First-principles data

## BaY₂ZnO₅ (space group Pnma, No. 62)
PBE0 results
unit-cell parameter a: 12.306 Å
b: 5.696 Å
c-axis lattice parameter: 7.076 Å
lab value: a = 7.07, b = 12.337, c = 5.709 Å (orthorhombic green phase (BaY2CuO5 type), (Pbnm setting, x-ray powder Rietveld refinement, on the paper's own axes)

## tetragonal scheelite BVO
PBE0 results
unit-cell parameter a: 5.108 Å
c-axis lattice parameter: 11.635 Å
lab value: a = 5.147, c = 11.722 Å (tetragonal scheelite type)

## CaF2-type cobalt disilicide
revPBE+D3 results
longitudinal sound velocity: 7.68 km s⁻¹
transverse speed of sound: 3.84 km s⁻¹
characteristic Debye temperature Θ: 553 K
lab value: Debye temperature 510 K

## Cs2CO3 (space group P21/c)
PBE0 results
volume: 22 A^3/atom
lab value: volume 21.21 Å³/atom (diffraction)

## lawrencite (ferrous chloride)
r2SCANh results
unit-cell parameter a: 3.586 Å
c-axis lattice parameter: 18.257 Å
lab value: a = 3.579 Å (CdCl2 type)

## rutile tin dioxide (space group P4₂/mnm, No. 136)
DFT (r2SCAN) results
unit-cell parameter a: 4.763 Å
lab value: a = 4.761, c = 3.201 Å (tetragonal, polycrystal, minority phase in sintered SnTe pellet, powder XRD Rietveld)

## Lu₅Sn₃ (space group P6₃/mcm, No. 193)
RPBE results
volume: 27 A^3/atom

## monoclinic bismuth(III) oxide
r2SCAN+D4 results
longitudinal sound velocity: 3.34 km s⁻¹
transverse speed of sound: 1.85 km s⁻¹
characteristic Debye temperature Θ: 237 K
lab value: Debye temperature 316 K (α)

## fcc calcium
rev-vdW-DF2 results
modulus of elasticity in shear (isotropic): 7.37 GPa
effective isotropic Young modulus Y: 19.4 GPa
isotropic Poisson's ratio: 0.313
C11: 22.3 GPa
C12: 14.7 GPa
C13: 14.7 GPa
lab value: shear modulus 7.5 GPa (fcc), Young's modulus 20.7 GPa (FCC, 298 K), Poisson's ratio 0.31 (fcc, polycrystal, derived from measured elastic moduli), C11 22.8 GPa (single crystal), C12 18 GPa

## CsCeCdSe₃ (space group Cmcm, No. 63)
vdW-DF2 results
computed VBM–CBM gap: 0.6 eV
lab value: band gap 2.4 eV (orthorhombic)

## berthierite (FeSb2S4) (space group Pnma)
rev-vdW-DF2 results
formation energy per atom: -0.3 eV per atom
lab value: formation enthalpy -256.2 kJ/mol (298.15 K, critical compilation of equilibrium and calorimetric data)

## LiYbW₂O₈ (space group P2/c, No. 13)
r2SCAN+rVV10 results
unit-cell parameter a: 4.953 Å
b: 5.796 Å
c-axis lattice parameter: 10.785 Å
interaxial angle β: 114.47 deg

## heazlewoodite (trinickel disulfide)
vdW-DF2 results
unit-cell parameter a: 5.936 Å
c-axis lattice parameter: 7.366 Å
lab value: a = 5.741, c = 7.139 Å

## aluminum antimonide (AlSb)
DFT (r2SCAN) results
volume: 29 A^3/atom
lab value: volume 28.86 Å³/atom (diffraction)

## zinc telluride (ZnTe)
r2SCANh results
C33: 72.3 GPa
C44: 34.0 GPa
C66: 34.0 GPa
lab value: C44 31.2 GPa (cubic)

## Ba₂YInTe₅ (space group Cmc2₁, No. 36), geometry: r2SCAN-rVV10
DD-r2SCANH with spin-orbit coupling results
computed smallest valence-to-conduction band separation at the same k-point: 1.43 eV
lab value: band gap 1.36 eV (powder, diffuse reflectance)

## brunogeierite (iron orthogermanate)
r2SCAN+rVV10 results
cohesive energy E_coh: 5.21 eV per atom

## rock-salt europium monoxide
hybrid DFT (HSE06) results
unit-cell parameter a: 5.123 Å
lab value: a = 5.141 Å

## FeGe(OH)₆ (space group P1, No. 1)
PBE0 results
spin moment at the Fe site: 3.53 μ_B

## fluorite cadmium fluoride (space group Fm3̄m, No. 225)
revPBE+D3 results
C33: 162 GPa
C44: 17.0 GPa
C66: 17.0 GPa
lab value: C44 21.8 GPa

## NbF5 (space group C2/m)
DFT (r2SCAN) results
unit-cell parameter a: 9.580 Å
b: 14.422 Å
c-axis lattice parameter: 5.042 Å
interaxial angle β: 97.56 deg
lab value: a = 9.486, b = 14.297, c = 4.989 Å (single crystal, 100 K, single-crystal XRD, on the paper's own axes)

## cubic Y2O3 (space group Ia-3)
vdW-DF2 results
modulus of elasticity in shear (isotropic): 58.8 GPa
effective isotropic Young modulus Y: 153 GPa
isotropic Poisson's ratio: 0.304
C11: 199 GPa
C12: 96.2 GPa
C13: 96.2 GPa
lab value: shear modulus 66.3 GPa (cubic), Young's modulus 170 GPa (ceramic), Poisson's ratio 0.3, C11 223.6 GPa (single crystal, 295 K, Brillouin spectroscopy), C12 112.4 GPa (single crystal, 295 K, Brillouin spectroscopy)

## euclase (BeAlSiO₄(OH))
PET-MAD, Reuss's bound at 300 K, on a structure that the potential relaxed and DFT didn't results
B0: 143 GPa
lab value: bulk modulus 159 GPa (euclase, single crystal, isothermal, pressure derivative assumed 4, static compression)

## Ti₂CS MAX phase
r2SCAN+D3 results
formation energy per atom: -1.5 eV per atom

## TaMn2 (space group P63/mmc)
r2SCAN+D4 results
volume: 14 A^3/atom
lab value: volume 13.26 Å³/atom (diffraction)

## cotunnite-type stannous chloride (space group Pnma, No. 62), geometry: r2SCAN-rVV10
HSE06 with spin-orbit coupling results
computed VBM–CBM gap: 3.9 eV
lab value: band gap 3.9 eV

## cotunnite-type calcium hydride
DFT-LDA results
formation energy per atom: -0.7 eV per atom
lab value: formation enthalpy -189 kJ/mol, or -0.653 eV/atom (298.15 K)

## boron carbide (B₄C) (space group Cm, No. 8)
revPBE results
volume: 7 A^3/atom

## rock-salt uranium nitride
DFT (PBEsol) results
unit-cell parameter a: 4.807 Å
lab value: a = 4.889 Å (face-centred cubic)

## marcasite-type FeSe2 (space group Pnnm)
AM05 results
C33: 262 GPa
C44: 76.5 GPa
C66: 131 GPa

## rutile titanium dioxide (space group P4₂/mnm, No. 136)
r2SCAN+D4 results
unit-cell parameter a: 4.584 Å
c-axis lattice parameter: 2.950 Å
lab value: a = 4.58 Å (rutile)

## antifluorite Mg2Sn (space group Fm-3m)
rev-vdW-DF2 results
volume: 26 A^3/atom
lab value: volume 25.73 Å³/atom (diffraction)